Computed values

gupeiite (Fe3Si) was studied in PBEsol, where its total magnetic moment per atom equals 1.2 Bohr magnetons per atom. In experiments on it, the saturation moment per atom is 1.27 μB (D0_3, 6.5 K, bulk, prepared at 800 C).
Within PET-OMat-S (machine-learned potential), LiS (space group P-62m) is found to have a mean atomic volume of 17 Å³ per atom.
Within PBE, a two-dimensional (2D) nanosheet of ScBiSb2Se2Te4 (uniaxial Δa/a0 = +1.5%, with a the shortest lattice vector) is found to have a conduction-band effective mass of 0.17 m₀.
Within PET-OMat-S (machine-learned potential), 4H-SiC (space group P63mc) (ε_[0001] = +1%, uniaxial) is found to have a mean atomic volume of 11 Å³ per atom. In experiments on unstrained SiC (51-layer polytype, R3m), the volume is 10.34 Å³/atom (diffraction).